- Al1 Ga1 In1 P3 [P3m1]: PBEsol polycrystalline transverse sound velocity 3.306 km/s, elastic-constant Debye temperature T_D 391.5 K
- In1 N4 Sc1 Y2 [Cccm]: PET-OMat-S+D3(BJ) (machine-learned potential) polycrystalline transverse sound velocity 4.233 km/s, elastic-constant Debye temperature T_D 590.1 K
- Mg1 Y1 [P-6m2]: RPBE polycrystalline transverse sound velocity 2.126 km/s, elastic-constant Debye temperature T_D 228.6 K
- As1 In2 N1 [P-4m2]: PBEsol polycrystalline transverse sound velocity 2.045 km/s, elastic-constant Debye temperature T_D 247.8 K
- Nb1 O8 Ta1 Y2 [C2]: PBEsol polycrystalline transverse sound velocity 3.313 km/s, elastic-constant Debye temperature T_D 480.3 K
- RbNiF3 [Pm-3m]: LDA polycrystalline transverse sound velocity 3.102 km/s, elastic-constant Debye temperature T_D 445.0 K [experimental value: RbNiF3 (P63/mmc): Debye temperature 325 K (single crystal, calorimetric, low temperature, lattice part after subtracting calculated spin-wave specific heat, ac calorimetry)]
- N1 Nb1 [Fm-3m]: PBEsol polycrystalline transverse sound velocity 4.022 km/s, elastic-constant Debye temperature T_D 612.6 K [experimental value: Debye temperature 363 K (calorimetric, heat capacity); N1 Nb1 (hexagonal epsilon-N1 Nb1, P63/mmc): transverse speed of sound 4.91 km/s (ceramic, 300 K, ultrasonic interferometry)]
- Mg1 O3 Si1 [C2/m]: LDA polycrystalline transverse sound velocity 5.172 km/s, elastic-constant Debye temperature T_D 801.0 K [experimental value: Mg1 O3 Si1 (Pbca): Debye temperature 732 K (single crystal, from elastic constants, mean sound speed from measured single-crystal elastic constants); Mg1 O3 Si1 (perovskite, Pnma): transverse speed of sound 6.69 km/s (298 K)]
- Ti2ZnSn [Pmmm]: PBEsol polycrystalline transverse sound velocity 2.985 km/s, elastic-constant Debye temperature T_D 387.2 K
- SiGe [Imm2]: LDA polycrystalline transverse sound velocity 3.872 km/s, elastic-constant Debye temperature T_D 464.8 K
- lonsdaleite (C) [P63/mmc]: PBEsol polycrystalline transverse sound velocity 12.27 km/s, elastic-constant Debye temperature T_D 2240 K [experimental value: C (Fd-3m): transverse speed of sound 12.35 km/s (295 K, Voigt-Reuss-Hill average of measured elastic constants), Debye temperature 2250 K (compiled low-temperature limit)]
- ordered AlAs0.875Sb0.125 [Pmm2]: PBEsol polycrystalline transverse sound velocity 3.158 km/s, elastic-constant Debye temperature T_D 364.4 K
- Zn3WN4 [P21]: MACE-MPA-0 (machine-learned potential) polycrystalline transverse sound velocity 2.341 km/s, elastic-constant Debye temperature T_D 332.5 K
- ordered AlP0.25As0.75 [Pmm2]: PBEsol polycrystalline transverse sound velocity 3.474 km/s, elastic-constant Debye temperature T_D 409.2 K
- S2 Zr1 [Pca2_1]: PBEsol polycrystalline transverse sound velocity 3.081 km/s, elastic-constant Debye temperature T_D 381.3 K
- Ge1 S1 Se1 [P1]: SevenNet-0 (machine-learned potential) (remark: doubtful: it relaxed to a cell whose proportions differ from the given one's by over 8%) polycrystalline transverse sound velocity 1.543 km/s, elastic-constant Debye temperature T_D 169.3 K
- As1 Ga4 P2 Sb1 [P-42m]: PBE+D3(BJ) polycrystalline transverse sound velocity 2.953 km/s, elastic-constant Debye temperature T_D 341.0 K
- omega-phase Ti: PBE polycrystalline transverse sound velocity 3.724 km/s, elastic-constant Debye temperature T_D 477.9 K [experimental value: Ti (hcp, P63/mmc): transverse speed of sound 3092 m/s (polycrystal); Ti (α, A3, P63/mmc): Debye temperature 415 K]
- In3GaAs4 [Pmm2]: r²SCAN+rVV10 polycrystalline transverse sound velocity 2.405 km/s, elastic-constant Debye temperature T_D 267.1 K
- Ge1 Ti1 Zr1 [Cmcm]: PBE polycrystalline transverse sound velocity 3.131 km/s, elastic-constant Debye temperature T_D 392.7 K
- ordered Hf0.5Zr0.5N [P-6m2]: PET-OMat-S (machine-learned potential) polycrystalline transverse sound velocity 3.693 km/s, elastic-constant Debye temperature T_D 534.1 K
- Co2 Fe1 Si1 [Fm-3m]: PBEsol (remark: doubtful) polycrystalline transverse sound velocity 3.375 km/s, elastic-constant Debye temperature T_D 511.1 K
- O3 Si1 Zn1 [Pnma]: PBE polycrystalline transverse sound velocity 5.013 km/s, elastic-constant Debye temperature T_D 809.4 K
- ordered Sn0.5Ge0.5S [Pm]: LDA polycrystalline transverse sound velocity 2.343 km/s, elastic-constant Debye temperature T_D 281.5 K
- ordered AlAs0.5Sb0.5 [P-4m2]: r2SCAN polycrystalline transverse sound velocity 3.080 km/s, elastic-constant Debye temperature T_D 343.5 K
- Au2 In1 Pd1 [Pmmm]: PBE polycrystalline transverse sound velocity 1.468 km/s, elastic-constant Debye temperature T_D 188.6 K
- ZrNbN2 [Fd-3m]: PET-MAD-S 1.6 (machine-learned potential) polycrystalline transverse sound velocity 3.649 km/s, elastic-constant Debye temperature T_D 538.3 K
- Ag1 Al2 Cu1 [Pmm2]: PBE polycrystalline transverse sound velocity 2.390 km/s, elastic-constant Debye temperature T_D 321.6 K
- rhombohedral LaAlO3 [R-3c]: PBE polycrystalline transverse sound velocity 3.142 km/s, elastic-constant Debye temperature T_D 470.4 K
- Sn2SiGeO8 [Pmmn]: MACE-MPA-0 (machine-learned potential) polycrystalline transverse sound velocity 4.062 km/s, elastic-constant Debye temperature T_D 611.4 K
- CuTiO2 [R-3m]: WC polycrystalline transverse sound velocity 2.982 km/s, elastic-constant Debye temperature T_D 450.4 K
- Pb1 S1 [P6_3/mmc]: r2SCAN polycrystalline transverse sound velocity 1.955 km/s, elastic-constant Debye temperature T_D 217.1 K [experimental value: Pb1 S1 (Fm-3m): Debye temperature 227 K (200 K, calorimetric); Pb1 S1 (cubic, Fm-3m): transverse speed of sound 1840 m/s (298 K)]